Benchmark for C4H3CuI2N2 (P21/c)

Volume: calculated: r²SCAN+rVV10 15.55 Å³/atom | lab: 16.12 Å³/atom (293 K, diffraction)